Computed values

KGaSnSe4 (space group I222) by PBE0 → theoretical band gap 3.54 eV [experimental value: KGaSnSe4 (γ, cubic, Pa-3): band gap 2.1 eV]
tolbachite (CuCl2) (space group C2/m) by DFT (PBEsol) → theoretical band gap 0.50 eV
tetragonal NdVO4 by r2SCANh (remark: 4f levels left out) → theoretical band gap 4.29 eV [experimental value: band gap 3.72 eV (optical absorption)]
corundum-type Mg4Ta2O9 (space group P-3c1) by r2SCAN meta-GGA → theoretical band gap 4.83 eV